Computed values

- HfZrO4 (P-4m2), +3.6% biaxial strain in the (001) plane: PBE calculated direct gap E_g,dir 3.677 eV
- MnFeTi4O8 (F-43m), -2% biaxial strain in the (001) plane: PBEsol ρ_calc 4.828 g/cm3, average nearest-neighbor distance ⟨d_NN⟩ 1.972 angstrom, minimum first-shell coordination distance d_min of Ti 2.021 angstrom, maximum distance from Ti to its first-shell neighbors 2.038 angstrom, strain component in the direction normal to (001) 2.768 %
- ordered Mg₀.₅Cd₀.₅Sn₀.₅Ge₀.₅O₃ (R3): PBE calculated bandgap 1.70 eV
- Li₅TaO₅ (C2/m), under uniaxial strain of -1.6% in the [100] direction: rSCAN (remark: doubtful) directionally averaged hole effective mass (harmonic mean) 1.830 mₑ
- ordered AgI₀.₅Br₀.₅ (P4/mmm): PBE+D3 cell volume per atom 26.4 Å3/atom
- NiN2O6 (Pa-3): PBEsol cell volume per atom 11.0 Å3/atom; vs lab value: volume = 10.85 Å³/atom (diffraction)
- CaLaSn₂O₆ (R32): SevenNet-l3i5 (machine-learned potential) (remark: without LO-TO splitting) top zone-centre optical mode 427 1/cm
- ZrSnSe4, sheet: MACE-MPA-0 (machine-learned potential) average two-dimensional elastic modulus E_2D 48.43 N/m